Calculated properties

Within HSEsol, Cd2Hg2Se5Zn [I-4m2] is found to have an average volume per atom of 27.0 Å3/atom.
Within DFT-r2SCAN, Li2GeS3 (lithium metathiogermanate) [Cmc21] is found to have an average volume per atom of 20.4 Å3/atom.
Within HSEsol, ordered Mg0.75Zn0.25Te [P-43m] is found to have an average volume per atom of 31.8 Å3/atom.
full-Heusler MnRh2Sn was studied in DFT-r2SCAN, where its average volume per atom equals 15.3 Å3/atom. As measured, MnRh2Sn (Fm-3m) has a volume of 15.20 Å³/atom (diffraction).